Co2Cs5F12 [P4/m] by r²SCAN+U → average volume per atom 21 Å^3/atom
Cu4NaS4 [P-3m1] by DFT (PBEsol) → average volume per atom 16 Å^3/atom
ThPdS2 [Pnma] by DFT (r2SCAN) → average volume per atom 21 Å^3/atom
PbCuO2Br [Cmcm] by r²SCANh → average volume per atom 19 Å^3/atom
Ni4Mn2ScSi2 [I4/mmm] by DFT (r2SCAN) → average volume per atom 13 Å^3/atom
Ta2Co3Si [R-3m] by DFT (r2SCAN) → average volume per atom 13 Å^3/atom
Rh2BaO4 [P21/m] by DFT (r2SCAN) → average volume per atom 14 Å^3/atom
Rh3BaAs2 [P6/mmm] by DFT (r2SCAN) → average volume per atom 19 Å^3/atom
Cu4Zr3Mg [R-3m] by DFT (PBE) → average volume per atom 17 Å^3/atom
Ca18B7N7F36 [P3] by DFT (r2SCAN) → average volume per atom 13 Å^3/atom
NaTlCl2 [Fd-3m] by r²SCAN+rVV10 → average volume per atom 27 Å^3/atom
RbTlTe2 [I4/mcm] by DFT (PBE) → average volume per atom 39 Å^3/atom
MnCuCs2F6 [I4/mmm] by r²SCAN+rVV10 → average volume per atom 16 Å^3/atom
CeLaSb [I4/mmm] by DFT (r2SCAN) → average volume per atom 32 Å^3/atom
CrCoLa2O6 [R-3] by DFT (r2SCAN) → average volume per atom 11 Å^3/atom
Bi4Pt5Te2 [P-3m1], nonmagnetic calculation by r²SCAN+rVV10 → average volume per atom 23 Å^3/atom
Fe2CuAl5 [Pnnm] by DFT (r2SCAN) → average volume per atom 15 Å^3/atom
NbLi3Se4 [P-43m] by DFT (PBE) → average volume per atom 31 Å^3/atom
HfMgY2S6 [P21/c] by DFT (r2SCAN) → average volume per atom 21 Å^3/atom
D019 SnNi3 by DFT (PBE) → average volume per atom 13 Å^3/atom; vs experiment: volume 12.89 Å³/atom (diffraction)
Cu3Mn4IrO12 [P1] by DFT (r2SCAN) → average volume per atom 10 Å^3/atom
CuGdS2 [P21/c] by DFT (r2SCAN) → average volume per atom 19 Å^3/atom; vs experiment: volume 18.79 Å³/atom (diffraction)
Tl3SbS3 [R3m] by DFT (PBE) → average volume per atom 30 Å^3/atom
LuNi4Pb [F-43m] by DFT (r2SCAN) → average volume per atom 14 Å^3/atom
rhodium diantimonide [P21/c] by DFT (r2SCAN) → average volume per atom 22 Å^3/atom; vs experiment: volume 21.58 Å³/atom (diffraction)
WTaO2Cl5 [Immm] by r²SCAN+rVV10 → average volume per atom 22 Å^3/atom
CsAcCl4 [P4/mmm] by DFT (PBE) → average volume per atom 35 Å^3/atom
copper(II) fluoride [Pna21] by r²SCAN+D4 → average volume per atom 11 Å^3/atom; vs experiment: CuF2 (P21/c): volume 11.57 Å³/atom (diffraction)
Rb5Co3O8 [Cc] by r²SCAN+U → average volume per atom 19 Å^3/atom
Ni4MgTh [F-43m] by DFT (r2SCAN) → average volume per atom 15 Å^3/atom
ZrPCl [Pmmn] by r²SCAN+rVV10 → average volume per atom 24 Å^3/atom
VAgK2Se4 [Fddd] by r²SCAN+rVV10 → average volume per atom 28 Å^3/atom; vs experiment: volume 28.67 Å³/atom (diffraction)